DFT results

According to MACE-MPA-0 (machine-learned potential), MoIr (P3̄m1, #164) has a heat of formation of -0.06 eV/atom.
According to DFT (r2SCAN), VTaO₄ (Pnc2, #30) has a net magnetization of 0.33 Bohr magnetons per atom.
At the PET-OMat-S (machine-learned potential) level, Al₅Sb₃Bi₂ (R3m, #160) (remark: without LO-TO splitting) shows a highest-frequency Γ mode without LO–TO splitting of 309 cm^-1.
According to SevenNet-0+D3(BJ) (machine-learned potential), MoSeTe (R3m, #160) has a bulk modulus B of 53 GPa.
At the DFT (LDA) level, a freestanding sheet of ordered WS₁.₅Se₀.₅ shows a heat of formation of -0.88 eV/atom.
According to rev-vdW-DF2, SnAs₂CSe₅ (P3m1, #156) has a mass per unit volume of 5.788 g/cm³, a mean nearest-neighbour (NN) spacing of 2.634 angstrom, an a-axis lattice constant of 3.798 angstrom, a lattice parameter c of 15.52 angstrom and a mean distance between the tin site and the 6 closest atoms of 2.912 angstrom.
At the vdW-DF-cx level, FePtPdNi (R3m, #160) (+2% biaxial strain in (101̄0), no Poisson relaxation) shows a net magnetization of 1.00 Bohr magnetons per atom.
According to DFT-PBE, ordered Ge₂.₅Si₀.₅N₄ (F4̄3m, #216) (under uniaxial strain of +0.5% in the [001] direction) has a hole eff. mass (directional harmonic avg.) of 0.706 m_0, a strain-induced change in total energy of 0.296 meV atom⁻¹ and a longitudinal stress in uniaxial tension (+) or compression (−) of 1.464 GPa.
At the DFT-PBEsol level, NiCdO₄ (Imma, #74) shows a largest Ni–ligand distance in the first coordination shell of 1.888 angstrom.
At the DFT-PBE level, HfCoNi2Si4 (Pm) (-0.8% uniaxial strain along [100]) shows an average volume per atom of 13.7 Å³/atom.
At the DFT (LDA) level, lead bromide (PbBr₂) (P3m1, #156) shows an average volume per atom of 32.7 Å³/atom. Experiment gives PbBr2 (Pnma) a volume of 30.34 Å³/atom (diffraction).
At the HSE06@PBE level, K₄InTaCl₁₂ (R3̄m, #166) (+3% biaxial strain in (0001), no Poisson relaxation) shows a computed bandgap of 3.46 eV.
At the rigid-ion Morse (force field) level, diopside (CaMgSi2O6) (C2/c) (+2% biaxial strain in the (001) plane) shows a strain-induced change in total energy of 4.984 meV atom⁻¹ and an avg. in-plane stress (+ = tension) of 3.378 GPa.
According to DFT-PBEsol, ThOs₂Ge₂ (I4/mmm, #139) has an elastic constant C33 of 277.8 GPa, an elastic constant C44 of 82.64 GPa, a Voigt-Reuss-Hill Poisson ratio ν_VRH of 0.310, a polycrystalline P-wave velocity of 4.543 km s⁻¹, a speed of sound (shear waves, polycrystal) of 2.382 km s⁻¹ and a Debye temperature from elastic constants of 302.5 K.
According to PET-MAD-S 1.6 (machine-learned potential), B₃PAs₂ (Imm2, #44) (+1.6% isotropic strain within the (100) plane) has an average volume per atom of 13.3 Å³/atom.
According to DFT (r2SCAN), titanium (Ti) (P6/mmm, #191) has a Debye temperature from elastic constants of 502.3 K. Measurements on Ti (phase not stated) find a Debye temperature of 420 K (mostly from low-temperature calorimetry).
According to DFT-PBEsol, LaYGa₂O₆ (P4/mmm, #123) has a mass per unit volume of 6.864 g/cm³, a mean nearest-neighbour (NN) spacing of 2.063 angstrom, an a-axis lattice constant of 3.828 angstrom, a lattice parameter c of 7.649 angstrom and a mean distance between the gallium site and the 6 closest atoms of 1.913 angstrom.
According to PET-OMat-S (machine-learned potential), PtCoSi₂ (Pmc2₁, #26) (remark: without LO-TO splitting) has a highest-frequency Γ mode without LO–TO splitting of 408 cm^-1.
At the MACE-MPA-0 (machine-learned potential) level, AgLiSO₄ (P6₃, #173) shows a lowest zone-centre optic mode frequency (negative when imaginary) of -104.6 cm^-1.
At the PW91 level, Li2BiNbO6 (R-3) shows an average volume per atom of 11.6 Å³/atom.
According to Tersoff (force field), ordered Ge₀.₇Si₀.₃ (R3m, #160) (+0.8% isotropic strain within the (101̄0) plane) has a strain-induced change in total energy of 1.567 meV atom⁻¹ and an avg. in-plane stress (+ = tension) of 1.419 GPa.
At the r2SCAN+D3(BJ) level, RuBr3 (P63/mcm) (-2.4% biaxial strain in the (0001) plane) shows an a-axis lattice constant of 6.300 angstrom, a lattice parameter c of 5.843 angstrom, a mass per unit volume of 5.636 g/cm³, a mean nearest-neighbour (NN) spacing of 2.493 angstrom, a min. Ru–1NN distance of 2.493 angstrom and a largest Ru–ligand distance in the first coordination shell of 2.493 angstrom. Experimentally, unstrained RuBr3 (P63/mcm) has a = 6.487, c = 5.859 Å (293 K, diffraction). Experimentally, unstrained RuBr3 (hexagonal, P63/mcm) has a density of 5.3 g/cm³.
At the PET-MAD-S 1.6 (machine-learned potential) level, SnSiGe2 (P-4m2) (+1% biaxial strain in the (001) plane) shows an average volume per atom of 25.1 Å³/atom.
According to hybrid DFT (HSE06), Sr₃ZrHf₂O₉ (P4/mmm, #123) has a computed bandgap of 5.08 eV.
At the DFT (r2SCAN) level, Sr₂NbTiO₆ (P4/mmm, #123) (remark: doubtful: it includes the strain energy of another functional's geometry) shows a heat of formation of -3.34 eV/atom.
At the r2SCAN+rVV10 level, GeSi3 (R3m) shows an average volume per atom of 20.6 Å³/atom.
At the DFT-PBEsol level, a sheet of C (-1.5% biaxial strain in its plane) (remark: doubtful) shows a work function Φ of 4.18 eV.
At the SevenNet-0 (machine-learned potential) level, Ga₅AlPAs₅ (P3m1, #156) shows a heat of formation of -0.38 eV/atom.
According to PET-OMat-S (machine-learned potential), AlIn (P4/mmm) (remark: doubtful: it relaxed to a cell whose proportions differ from the given one's by over 8%) has an average volume per atom of 22.1 Å³/atom.
At the HSE06@PBE level, BaCaSn2O6 (P4/mmm) (on the lattice of BaPbSn2O6) shows a computed bandgap of 2.27 eV.
At the DFT-PBE level, MnFeGe4 (I422) shows a computed bandgap of 0.00 eV.
At the DFT-PBEsol level, BaSrHf₂O₆ (P4/mmm, #123) (+1% isotropic strain within the (110) plane) shows a strain-induced change in total energy of 2.746 meV atom⁻¹ and an avg. in-plane stress (+ = tension) of 3.308 GPa.